Simulation summary

We ran PBEsol on a neutral Co vacancy in Co3Fe in Pm-3m (32-atom cell) and found that its average DOS within approximately ±0.4 eV of the Fermi level is 1.188 states/eV per atom, its spin polarization near the Fermi level is -41.69 %, its total magnetization of the cell is 56.89 Bohr magnetons and its maximum site-projected spin moment is 2.575 Bohr magnetons.
We ran BLYP on Ni2CuSn in Ama2, no. 40 (remark: doubtful: it includes the strain energy of another functional's geometry) and found that its formation enthalpy is 0.08 eV per atom.
We ran optB88-vdW on Nb4SiTe4 in Pbam, no. 55 and found that its calculated VBM–CBM gap is 0.00 eV.
In the lab, bulk PtTe (R-3m) shows a band gap of 0 eV (a metal, no gap). When the (11-20) surface of PtTe in R-3m (7.9 Å film) is calculated with WC, the calculated VBM–CBM gap is 0.00 eV.
We ran PET-OMAD-S+D3(BJ) (machine-learned potential) on the (100) surface of Ge2Si in Pmn21, no. 31 (7.8 Å thick hydrogen-passivated film) and found that its surface energy referenced to the bulk and molecular H2 is 0.473 J/m2.
When Ga3P2N in Cc is calculated with PBEsol+D3, the calculated VBM–CBM gap is 1.11 eV.
We ran vdW-DF-C09 on the (110) surface of ScYN2 in P4/mmm, no. 123 (slab thickness = 11.7 Å) and found that its electron work function is 3.08 eV.
When the (11-20) surface of Al3As2Sb in P3m1, no. 156 (slab thickness = 4.1 Å) is calculated with r2SCAN, the mean nearest-neighbour distance is 2.429 Å, the film thickness measured between the outermost atomic centers is 2.949 Å and the minimum nearest-neighbour distance is 2.385 Å.